DFT results

| Compound | Symmetry | Case | experiment | Theory | Remark | Formation enthalpy [eV atom⁻¹] |
|---|---|---|---|---|---|---|
| Mn2SeTe | P2/m | - | - | r2SCAN | - | -0.68 |
| SnSi5C6 | P3m1 | - | - | PBE | - | 0.00 |
| PbSiCSn | R3m | - | - | rev-vdW-DF2 | - | 0.18 |
| rhombohedral double perovskite Ba2BiTaO6 | - | - | - | PBEsol | - | -2.62 |
| Re4SeTe7 | P3m1 | - | - | PET-OMat-S (machine-learned potential) | doubtful: it includes the strain energy of another functional's geometry | 0.15 |
| Pt3PdGe2Si2 | Pm | - | - | rev-vdW-DF2 | doubtful: it includes the strain energy of another functional's geometry | -0.47 |
| Pb6GaBi | R-3m | - | - | PBE | - | 0.06 |
| In3Ga2NSb4 | R3m | - | - | PBE+D4 | doubtful: it includes the strain energy of another functional's geometry | 0.11 |
| C15 MgZn2 | Fd-3m | started as R32 | MgZn2 (P63/mmc): formation enthalpy -32.7 kJ/mol (298 K, tin solution calorimetry) | RPBE | doubtful: it includes the strain energy of another functional's geometry | -0.09 |
| PbCdSb4O12 | P-31m | - | - | PBEsol | - | -1.46 |
| AuReO4 | I4_1/a | - | - | RPBE | doubtful: it includes the strain energy of another functional's geometry | -0.87 |
| MoSSe | P6_3mc | - | - | LAK | doubtful: it includes the strain energy of another functional's geometry | -0.76 |